Calculated properties

## In$_4$AlN$_5$ (Imm2)
PBEsol results
mean atomic volume: 14.3 Å3/atom

## HfPt3S8 (P-3m1), +3% biaxial strain in the (0001) plane
GLLB-SC results
theoretical min. direct gap: 1.292 eV

## Sr3Bi2Se6 (R-3m), -0.5% uniaxial strain along [1-100]
r2SCAN+D3(BJ)-ATM results
mean atomic volume: 29.8 Å3/atom

## Ca3La3AlGa2Si3 (C2)
PET-OMat-S (machine-learned potential) results
Hill shear modulus: 30.54 GPa
polycrystalline Young's modulus (Hill): 76.55 GPa
maximum phonon frequency at Γ (simulation cell): 320.7 cm-1
mixing enthalpy with respect to Amm2 CaLaGaSi and Amm2 CaLaAlSi: 0.279 meV per atom
ν (Hill average): 0.253
aggregate compressional wave velocity V$_P$: 4.729 km s⁻¹

## Pd4AuCu (P4/mmm)
EAM (force field) results
remark: without LO-TO splitting
ω$_{max}$(Γ): 219 cm-1

## Ti$_4$RuPd (P4/mmm), biaxially strained by -3% in the (001) plane, cell otherwise fixed
MS-PBEl results
theoretical energy gap: 0.00 eV

## TiTaNb$_6$ (Amm2), using the TiTaW$_6$ cell parameters
PBEsol results
density of electronic states g(E) within roughly 0.2 eV on either side of the Fermi level: 1.407 states/eV per atom

## D019 Ti$_3$Sn (P6$_3$/mmc)
LDA results
density of electronic states g(E) within roughly 0.2 eV on either side of the Fermi level: 1.116 states/eV per atom

## Ga6AlAsSb6 (Imm2)
SG4 results
formation energy: -0.09 eV atom⁻¹

## HfPtSi (F$\bar{4}$3m)
PBEsol results
remark: doubtful: two programs disagree under PBEsol
lattice thermal conductivity (κ$_{xx}$ + κ$_{yy}$ + κ$_{zz}$)/3 at 300 K: 26.50 W m⁻¹ K⁻¹
orientation-averaged phonon thermal conductivity at 300 K for isotopically pure material: 27.33 W m⁻¹ K⁻¹

## bismuth selenobromide (P6$_3$mc), (0001) biaxial strain, ε = +1.5%
r2SCAN+D3(BJ)+SOC results
theoretical min. direct gap: 0.745 eV
measured: BiSeBr (Pnma): smallest direct gap 1.54 eV (film, room-temperature photoluminescence peak)

## Hf2ZrSSe5 (Cm)
r2SCAN+D3(BJ) results
average nearest-neighbor distance around Hf (CN = 6): 2.646 Å

## Cd5Hg2S6Se (Imm2), +2% uniaxial strain along [100]
PET-OMat-S (machine-learned potential) results
wavenumber of the lowest-lying optical phonon at the Brillouin zone centre (negative if imaginary): 24.18 cm-1

## Ga6Se5S (P3m1)
PET-OMAD-S+D3(BJ) (machine-learned potential) results
C$_{44}$: 14.73 GPa
ν (Hill average): 0.251

## In2AlGaSe4 (Cm)
AK13 results
relative permittivity ε$_r$ (electronic contribution, averaged over directions): 6.931
n$_∞$ (orientational average): 2.633

## CaAg$_2$GeS$_4$ (I222)
PET-OMat-S (machine-learned potential) results
wavenumber of the lowest-lying optical phonon at the Brillouin zone centre (negative if imaginary): 29.77 cm-1